Simulation summary

crystal, symmetry, system, experimental value, method, volume [Å³ per atom]
PtHg2, #225, -, PtHg2 (P4/mmm): volume = 21.33 Å³/atom (diffraction), LDA, 21
NiHgF3, #221, ferromagnetic (111) sheets with alternating magnetization, -, LDA, 12
NbRuO4, #65, -1% (010) biaxial strain, -, r2SCAN, 11
PbSiC2, P3m1, -, -, PBE, 14
ordered Sn0.25Ge0.75S, #6, uniaxially strained by +1% along [100], -, PET-OMAD-S (machine-learned potential), 21
ordered BiSbSe0.5Te2.5, #8, uniaxially strained by +1.5% along [010], -, PBE+D3(BJ), 32
Li2GeWO6, P4/m, -, -, revPBE, 11
MgSnO2, #74, -, -, r²SCAN+D3(BJ), 16